Computed values

Calculations on TaW (Pmm2) with SCAN yield a V/N of 16.8 Å3/atom.
With GGA-PBEsol, we obtain for Ge₂HfO₈Pb (C2/m, #12) a bulk modulus K of 202 GPa.
With BEEF-vdW, we obtain for zinc-blende mercury selenide (F-43m, #216) ((110)-plane biaxial strain: -1%) a total energy per atom referenced to zero strain of 1.133 meV atom⁻¹ and a mean in-plane stress (negative in compression) of -0.561 GPa.
With LDA, we obtain for B₅N₄Sb (Imm2, #44) a calculated energy band gap of 0.00 eV.
With OFR2, we obtain for AlGaN₃Sc (P3m1, #156) a heat of formation of -1.21 eV/atom.
Calculations on InSiCN (P3m1) with PET-OMAD-S (machine-learned potential) (remark: without LO-TO splitting) yield a maximum zone-center phonon frequency (no LO-TO splitting) of 805 1/cm.
Calculations on Zn4SSe3 (I-42m) with r²SCAN yield a V/N of 21.9 Å3/atom.
With AFQMC, we obtain for zinc-blende gallium phosphide a bulk modulus K of 98 GPa. Measurements on GaP (F-43m) find a bulk modulus of 88.7 GPa (zincblende).
With MACE-MPA-0 (machine-learned potential), we obtain for CN (Pnnm) (+2.4% biaxial strain in the (010) plane, other dimensions held) a total energy per atom referenced to zero strain of 19.50 meV atom⁻¹ and a mean in-plane stress (negative in compression) of 20.03 GPa.
With MGGAC, we obtain for zinc tin antimonide (ZnSnSb₂) (P-4m2, #115) a calculated minimum direct band gap of 0.711 eV. In experiments on ZnSnSb2 (I-42d), the band gap is 0.4 eV.
With PET-OMAD-S (machine-learned potential), we obtain for AgAs₂Se₂Tl₃ (P-4m2, #115) a V/N of 29.3 Å3/atom.
Calculations on AlN₇Sc₆ (Immm, #71) (+1.6% biaxial strain in (001), no Poisson relaxation) with r²SCAN (remark: doubtful: two programs disagree under PBEsol) yield a total energy per atom referenced to zero strain of 9.318 meV atom⁻¹.
With PBEsol+D3, we obtain for Al₃Ga₂InP₆ (P-4m2, #115) a directionally averaged hole effective mass (harmonic mean) of 0.278 m₀.
Calculations on LiInTe2 (P-3m1) (-1.5% uniaxial strain along [11-20]) with LDA (remark: without LO-TO splitting) yield a maximum zone-center phonon frequency (no LO-TO splitting) of 259 1/cm.
Calculations on MgCaS2 (R-3m) with MACE-MPA-0 (machine-learned potential) yield a heat of formation of -1.78 eV/atom.
Calculations on Rb2BiSbO4 (C2) with r²SCAN yield a lattice parameter along the a axis of 8.073 angstrom, a unit-cell parameter b of 8.708 angstrom, a cell parameter along the c axis of 5.793 angstrom, a density of 5.550 g cm⁻³, a mean NN distance of 2.226 angstrom and a β angle of the conventional unit cell of 123.8 deg.
With PET-MAD-S 1.6 (machine-learned potential), we obtain for AlMoN₂ (P3m1, #156) an isotropic shear modulus μ (Hill approximation) of 117.5 GPa, a Hill Young's modulus EH of 304.0 GPa, an elastic constant C11 of 407.9 GPa, an elastic constant C12 of 164.5 GPa, an elastic constant C13 of 128.1 GPa and an elastic constant C33 of 562.8 GPa.
Calculations on Al₂IrMo₃Ta₂ (P4mm, #99) with HSE (remark: doubtful: it includes the strain energy of another functional's geometry) yield a heat of formation of -0.28 eV/atom.
Calculations on Ag₂Te₄TiZn (I-4, #82) with r2SCAN+SOC (remark: doubtful: it includes the strain energy of another functional's geometry) yield a heat of formation of -0.40 eV/atom.
Calculations on Pd₃Zr (I4/mmm, #139) with HSE yield a bulk modulus K of 180 GPa.
With AM05, we obtain for C15 CaAl2 (Fd-3m) a DOS within ~0.2 eV of EF of 0.472 states/eV per atom.
With vdW-DF3-opt2, we obtain for MgCd4Te2Se3 (P1) an electron effective mass m* of 0.08 m₀.
Calculations on cristobalite-type NOP (I2₁2₁2₁, #24) with GGA-PBEsol yield an isotropic shear modulus μ (Hill approximation) of 52.99 GPa, a Hill Young's modulus EH of 117.0 GPa, a νH of 0.104, an aggregate compressional wave velocity VP of 6.694 km/s and a S-wave velocity of the polycrystalline material of 4.449 km/s.
With MACE-MPA-0 (machine-learned potential), we obtain for LaYGaSi (Amm2) a lowest zone-center optical phonon frequency (negative if imaginary) of 93.22 1/cm.
With GGA-PBEsol, we obtain for Pb5STe4 (C2/m) a Debye temperature ΘD from the average sound velocity of 189.5 K.
With GGA-PBEsol, we obtain for ZnIn3AsTe4 (P1) a directionally averaged hole effective mass (harmonic mean) of 0.159 m₀, an isotropic shear modulus μ (Hill approximation) of 18.24 GPa, a Hill Young's modulus EH of 46.01 GPa, a νH of 0.261 and an aggregate compressional wave velocity VP of 3.121 km/s.
With GGA-PBEsol, we obtain for Ga₂GeRh₂ (P-3m1, #164) an elastic constant C33 of 234.0 GPa, an elastic constant C44 of 48.70 GPa, a νH of 0.362, an aggregate compressional wave velocity VP of 4.967 km/s, a S-wave velocity of the polycrystalline material of 2.309 km/s and a Debye temperature ΘD from the average sound velocity of 311.3 K.
With r²SCAN, we obtain for Sn5Pb4Si3 (P3m1) (on the lattice of Sn5Ge4Si3) a DOS within ~0.4 eV of EF of 0.169 states/eV per atom.
With r²SCAN, we obtain for N₃TiW₂ (Cm, #8) an electron-phonon coupling strength λ of 0.478 and an electron mean free path λ (300 K) of 5.807 nm.
Calculations on AlMo₂Rh (P4/mmm, #123) with GGA-PBEsol yield a DOS within ~0.2 eV of EF of 0.578 states/eV per atom, a mean Fermi speed of 3.509 10⁵ m/s, a free-carrier plasma energy averaged over all directions of 4.887 eV, a Drude ħω_p (ab-plane component) of 5.260 eV, a c-axis Drude plasma frequency of 4.040 eV and a product of resistivity and electron mean free path, averaged over directions of 10.43 10⁻¹⁶ Ω m².
With r²SCAN, we obtain for Ca₃Zn (Pm-3m, #221) a lowest zone-center optical phonon frequency (negative if imaginary) of 57.37 1/cm.
With HSE, we obtain for ordered SrMo₀.₅W₀.₅O₃ (P-1, #2) (remark: doubtful: the cell and its end members may not have kept one structure) a mixing energy relative to SrMoO₃ and SrWO₃ in the C2/m structure of -22.89 meV atom⁻¹.